Q: What does GW (G0W0@PBEsol) give for B3 BeS?
A: The calculated E_gap is 4.36 eV.
When it is measured, the band gap is 5.5 eV.

Task: estimate the LAK result for TiSi2 in I4/mmm.
Answer: atomic volume 14.2 Å^3/atom
As measured, TiSi2 (Fddd) has a volume of 14.14 Å³/atom (diffraction).

Task: estimate the DFT-PBEsol result for ThCr2Si2-type ScCo2Si2.
Answer: bulk modulus B_0 171 GPa

Task: estimate the DFT-PBEsol result for Ni3N in P6322.
Answer: electrical resistivity at 300 K 26.2 micro-ohm cm
Experiment gives Ni3N (hexagonal, P6322) a resistivity of 75 μΩ cm.